L21 AlNi₂V by PBEsol → volume 12 Å³ per atom
Ag₃Ni (Pmmm) by PBEsol → volume 15 Å³ per atom
BiNaSTe (R3m) by PET-OMAD-S (machine-learned potential) → volume 28 Å³ per atom
Si₂N₂O (disilicon dinitride oxide) (Cmc2₁) by PET-OMAD-S (machine-learned potential) → volume 12 Å³ per atom [experiment: volume 11.82 Å³/atom (diffraction)]
LaOTi (P4/nmm) by LAK → volume 19 Å³ per atom
LaZn2AlGe (Imm2) by PET-MAD-S 1.6 (machine-learned potential) → volume 19 Å³ per atom
ordered Mg₀.₅Zn₀.₅SiSbP (C2) by HSE06 → volume 24 Å³ per atom
ordered Mg₀.₂₅Cd₀.₂₅Zn₀.₅O (R3m) by r2SCAN → volume 13 Å³ per atom
ZrSnSe2Te2 (C2/m) by optB88-vdW → volume 30 Å³ per atom
In₂La₂N₇Sc₃ (R3m) by r2SCAN → volume 14 Å³ per atom
zinc-blende Si₀.₅Ge₀.₅ (F4̄3m), +3.6% strain applied along the [001] axis by PET-OMAD-S (machine-learned potential) → volume 22 Å³ per atom
Mo₄W₅ (I4/mmm) by PET-OMAD-S (machine-learned potential) → volume 16 Å³ per atom
Al₃NiRhRu (P4mm) by r2SCAN → volume 13 Å³ per atom
argutite (germanium dioxide) by LAK → volume 9 Å³ per atom [experiment: volume 9.26 Å³/atom (diffraction)]
β-Ga2O3 (C2/m), at 5 GPa by r2SCAN → volume 10 Å³ per atom [experiment: Ga2O3 (C2/m) at ambient pressure: volume 10.44 Å³/atom (273 K, diffraction)]
N₂SeZr₂ (P6₃/mmc), -1% (0001) biaxial strain by PBEsol → volume 15 Å³ per atom